ordered Sn0.5Si0.5O2 (Cmmm), pressure: 15 GPa
functional: DFT-HSE06
average volume per atom: 9.3 Å^3/atom

delafossite AgAlO2 (R-3m), (10-10) biaxial strain, ε = +0.75%
functional: DFT-PBEsol
average volume per atom: 11.1 Å^3/atom
observed: unstrained AgAlO2 (P63/mmc): volume 11.09 Å³/atom (diffraction)

ordered Hg0.5Zn0.5S (Pna21)
functional: DFT-HSE06
average volume per atom: 22.7 Å^3/atom

KFeO6Cl (P312)
functional: DFT-PBEsol
average volume per atom: 12.7 Å^3/atom

Fr2AsCl5 (I4mm)
functional: DFT-PBEsol
average volume per atom: 35.4 Å^3/atom

La4TeSe3At4 (Cm)
functional: HSE06+D3(BJ)
average volume per atom: 37.6 Å^3/atom

SrCu2GaSn (Imm2)
functional: DFT-r2SCAN
average volume per atom: 20.4 Å^3/atom

Ga3B4P7 (R3m)
functional: DFT-PBEsol
average volume per atom: 15.0 Å^3/atom

Cd2Fe3Si (R-3m), (0001) biaxial strain, ε = +0.8%
functional: DFT-HSE06
average volume per atom: 15.7 Å^3/atom

Ca2Au2CoNiP4 (C222)
functional: DFT-HSE06
average volume per atom: 16.8 Å^3/atom

AuCuHgSiS4 (I-4)
functional: PET-MAD-S 1.6 (machine-learned potential)
average volume per atom: 20.5 Å^3/atom

MgIn2GeN4 (I-42m), -1% biaxial strain in the (100) plane
functional: DFT-r2SCAN
average volume per atom: 13.5 Å^3/atom

LaZnGa (P63/mmc)
functional: vdW-DF3-opt1
average volume per atom: 22.5 Å^3/atom

In4N3As (P3m1), [0001] axis strained uniaxially by -3.6%
functional: r2SCAN+D3(BJ)
average volume per atom: 17.8 Å^3/atom

LiFeO3 (R-3)
functional: MACE-MPA-0+D3(BJ) (machine-learned potential)
average volume per atom: 9.8 Å^3/atom

In3AlP2As2 (Amm2)
functional: DFT-r2SCAN
average volume per atom: 25.6 Å^3/atom

tetragonal rutile SnO2
functional: optB88-vdW
average volume per atom: 12.5 Å^3/atom
observed: volume 11.91 Å³/atom (diffraction)

Ba4InGa5Si2 (Imm2)
functional: r2SCAN+D3(BJ)-ATM
average volume per atom: 28.4 Å^3/atom

Mg5ZnO6 (P-6m2), pressure: 2 GPa
functional: PET-OMat-S (machine-learned potential)
average volume per atom: 11.3 Å^3/atom

TiZrSnS6 (Cm), (001) biaxial strain, ε = +1.6%
functional: r2SCAN+D3(BJ)
average volume per atom: 22.4 Å^3/atom

NaMg3ZnPAs2 (Pmm2)
functional: DFT-PBEsol
average volume per atom: 22.1 Å^3/atom

Ba2CrSbO6 (Fm-3m), (111) biaxial strain, ε = +1.5%
functional: DFT-PBEsol
average volume per atom: 13.2 Å^3/atom

BeZnGe2N4 (I-4)
functional: r2SCAN+D3(BJ)+SOC
average volume per atom: 10.1 Å^3/atom

Ca3MnC4 (C2/m)
functional: DFT-r2SCAN
average volume per atom: 15.8 Å^3/atom

MgCdZnTeSe2 (Pm)
functional: r2SCAN+rVV10
average volume per atom: 27.6 Å^3/atom

TaZnGaSi (I-4m2)
functional: MACE-MPA-0 (machine-learned potential)
average volume per atom: 14.9 Å^3/atom

tetragonal BaPbO3 (I4/mcm), (100) biaxial strain, ε = +1%
functional: PBE0
average volume per atom: 15.7 Å^3/atom
observed: unstrained BaPbO3 (C2/m): volume 15.47 Å³/atom (diffraction)

BaCdBO3F (P-6)
functional: DFT-r2SCAN
average volume per atom: 14.9 Å^3/atom

ordered Mg0.5Zn0.5Te (P-4m2), [001] axis strained uniaxially by +2.4%
functional: TM
average volume per atom: 30.6 Å^3/atom

BaLaZn2Si2 (P-3m1)
functional: SevenNet-l3i5 (machine-learned potential)
average volume per atom: 24.7 Å^3/atom

RbIBr2 (R-3m)
functional: DFT-PBEsol
average volume per atom: 36.5 Å^3/atom

Ti2Ge (I4/mcm)
functional: DFT-r2SCAN
average volume per atom: 16.1 Å^3/atom